First-principles data

When Cu3Au-type InNi3 is calculated with GW (G0W0 from PBEsol), the calculated bandgap energy is 0.0 eV. As measured, InNi3 (P63/mmc) has a band gap of 0 eV (a metal, no gap).

When ScCo2B2 (Fddd) is calculated with HSE12s, the calculated bandgap energy is 0.0 eV.

When BiAgTe2 (R-3m) is calculated with DFT (PBEsol), the calculated bandgap energy is 0.0 eV. In the lab, BiAgTe2 (rocksalt (B1), Fm-3m) shows a band gap of 0.3 eV.

We ran DFT-LDA on SnTa5 (Cmmm) and found that its calculated bandgap energy is 0.0 eV.

We ran GLLB-SC on Ca2SrNAs (P4/mmm) (on the lattice of SrCa2NSb) and found that its calculated bandgap energy is 1.7 eV.

We ran DFT (PBEsol) on Cd2MgS2Se (I-4m2) (+2.4% biaxial strain in the (001) plane, other dimensions held) and found that its calculated bandgap energy is 1.2 eV.

We ran WC on Ruddlesden-Popper Fe2Sr3O6 (I4/mmm) (remark: not the ground state) and found that its calculated bandgap energy is 0.0 eV.

When Pt2Te (P6_3/mmc) is calculated with WC, the calculated bandgap energy is 0.0 eV.

When CsNO3 (R32) is calculated with MS-B86bl, the calculated bandgap energy is 3.5 eV.

We ran DFT (PBEsol) on Zn4BeSeTe4 (Imm2) and found that its calculated bandgap energy is 1.4 eV.

We ran HSE12s on ScInAg2Se3S (P1) and found that its calculated bandgap energy is 2.3 eV.

We ran HISS on CaBa2B2S6 (C2/m) and found that its calculated bandgap energy is 3.6 eV.

We ran HSEsol on Ti4Ni4In2BiSb (I-4) (-0.5% biaxial strain in the (001) plane) and found that its calculated bandgap energy is 0.6 eV.

When MgAl3O (Pm-3m) is calculated with DFT-LDA, the calculated bandgap energy is 0.0 eV.

We ran DFT (PBEsol) on Ag5Sn (P-62m) (-1% biaxial strain in the (0001) plane) and found that its calculated bandgap energy is 0.0 eV.

We ran r2SCAN50 on orthorhombic Sb2S3 (+4.5% biaxial strain in the (001) plane) (remark: doubtful: the step to a band edge, which was taken from another method's bands, may not hold here) and found that its calculated bandgap energy is 3.6 eV. Measurements on unstrained Sb2S3 (orthorhombic, Pnma) find a band gap of 1.7 eV (300 K).